DFT results

RPBE run on orthorhombic BiAlPAs (space group Pmm2, No. 25) finished: mean Fermi velocity = 5.264 10⁵ m/s
DFT-PBE run on tetragonal TiCo₂Al (space group P4/mmm, No. 123) finished: bulk modulus = 172 GPa
DFT (LDA) run on fluorite-type nickel disilicide finished: density of states at the Fermi level = 0.307 states/eV per atom
DFT (LDA) run on Ti4SeS7, sheet, -1.5% uniaxial strain along a shortest lattice vector finished: work function = 5.8 eV
DFT-PBEsol run on tetragonal MnFeCoPd (space group P4mm, No. 99) finished: density = 9.469 g/cm³, mean distance to the nearest neighbour = 2.485 Å, lattice constant a = 2.625 Å, lattice constant c = 7.027 Å, mean distance from the Pd site to its 12 nearest neighbours = 2.649 Å
GLLB-SC run on monoclinic SnSi₂O₆ (space group C2/c, No. 15), -1% equibiaxial strain in (100) finished: calculated band gap = 6.1 eV
DFT-PBEsol run on Mn3FeSi4 (space group R3) finished: volume = 11 Å³/atom
PET-MAD-S 1.6+D3(BJ) (machine-learned potential) run on rhombohedral ordered Sn₀.₅Si₀.₅C (space group R3m, No. 160) finished: formation energy = 0.3 eV/atom
DFT-r2SCAN run on InAl5N6 (space group R3) finished: calculated smallest direct gap = 3.371 eV
DFT-r2SCAN run on orthorhombic ordered Mg₀.₄Cd₀.₂Zn₀.₄Te (space group Imm2, No. 44), +0.75% equibiaxial strain in (010) finished: longest distance from Te to its first shell of neighbours = 2.832 Å, strain normal to the (010) plane = -0.589 %
DFT-PBE run on monoclinic Ta₅NbN₆ (space group Cm, No. 8), under biaxial strain of +1% in the (010) plane, other dimensions fixed finished: density of states within about 0.4 eV of the Fermi level = 0.120 states/eV per atom, energy relative to the unstrained cell = 4.922 meV/atom, mean in-plane stress, positive in tension = 6.960 GPa
DFT (LDA) run on rhombohedral SnZnTe₂ (space group R3̄m, No. 166), 3 GPa finished: density of states within about 0.2 eV of the Fermi level = 0.324 states/eV per atom, mean Fermi velocity = 8.466 10⁵ m/s
LAK run on orthorhombic HfFe₆Ga₆ (space group Immm, No. 71), +1.5% equibiaxial strain in (001) finished: net magnetic moment = 1.1 μB/atom
GFN1-xTB (tight binding) run on rhombohedral C₃GeSi₆ (space group R3m, No. 160) finished: volume = 16 Å³/atom
SevenNet-0 (machine-learned potential) run on 4H-zinc sulfide, initial space group P63mc finished: volume = 20 Å³/atom; vs experiment: volume = 19.81 Å³/atom (4-layer polytype, diffraction)
DFT (LDA) run on Sn₂GeS₆, 2D slab finished: calculated smallest direct gap = 1.497 eV
GLLB-SC run on monoclinic ScGa₂AlO₆ (space group Cm, No. 8), 5 GPa finished: mean electron effective mass = 0.39 m_e
GFN1-xTB (tight binding) run on fluorite titanium dioxide (space group Fm3̄m, No. 225) finished: volume = 9 Å³/atom; vs experiment: TiO2 (P42/mnm): volume = 10.41 Å³/atom (diffraction)
AM05 run on GaNi3 (space group Pm-3m) finished: net magnetic moment = 0.2 μB/atom; vs experiment: GaNi3 (Pm-3m): saturation moment per atom = 0.122 μB (doped with 1 at.% Fe; printed per Fe atom, magnetization)
PBE0@PBE run on orthorhombic barium metasilicate (space group Amm2, No. 38), -1% equibiaxial strain in (001) finished: calculated smallest direct gap = 6.141 eV
revPBE run on hexagonal sodium bromide (space group P6₃/mmc, No. 194), initial space group P6̄2m finished: volume = 30 Å³/atom; vs experiment: NaBr (Fm-3m): volume = 26.65 Å³/atom (305 K, diffraction)
DFT-PBE run on rhombohedral germanium telluride, +0.8% equibiaxial strain in (0001) finished: volume = 28 Å³/atom; vs experiment: unstrained GeTe (Fm-3m): volume = 27.27 Å³/atom (diffraction)
GFN1-xTB (tight binding) run on monoclinic ordered In₀.₈Al₀.₂N (space group C2/m, No. 12), -2% equibiaxial strain in (001) finished: energy relative to the unstrained cell = 8.523 meV/atom, mean in-plane stress, positive in tension = -5.239 GPa
DFT-PBE run on Fe7Pd (space group Cmmm), +2% uniaxial strain along [100] finished: volume = 12 Å³/atom